Compound, Space group, Case, Functional, Elastic Debye temperature [K], experimental value
rhombohedral AsIn2P, R-3m, -, GGA-PBEsol, 267.4, -
rhombohedral InN2Sc, R3m, -, GGA-PBE, 407.2, -
tetragonal AlB3N4, P-4m2, -, GGA-PBEsol, 1463, -
B2 GaRu, -, -, r²SCAN, 440.6, -
rock-salt ZnS, Fm-3m, -, GGA-PBEsol, 417.9, ZnS (phase not stated): Debye temperature 336 K (from elastic constants extrapolated to 0 K)
γ-CMo, P-6m2, -, GGA-PBEsol, 823.5, CMo (phase not stated): Debye temperature 620 K
C54-Si2Ti, -, under 12 GPa pressure, GGA-PBEsol, 786.4, "Si2Ti (Fddd) at ambient pressure: Debye temperature 662 K (single crystal, calorimetric, T^3 term of the specific heat)"
trigonal Mo2Ti, P-3m1, -, r²SCAN, 385.2, -
tetragonal H8Hf3Ti, I4/mmm, -, PET-OMAD-S (machine-learned potential), 231.0, -
cubic AgGaPtRu, F-43m, -, r²SCAN, 259.6, -
AlYO3, P3m1, -, GGA-PBEsol, 400.1, -
cubic Mo2NbTa, Fm-3m, -, r²SCAN, 341.1, -
cubic ClF3Na4, Pm-3m, -, GGA-PBEsol, 406.2, -
tetragonal AlCuTi2, P4/mmm, -, r²SCAN, 457.6, -
cubic I4Li3Rb, Pm-3m, -, PET-OMAD-S (machine-learned potential), 157.7, -
hexagonal AlTi, P63/mmc, -, GGA-PBEsol, 449.9, -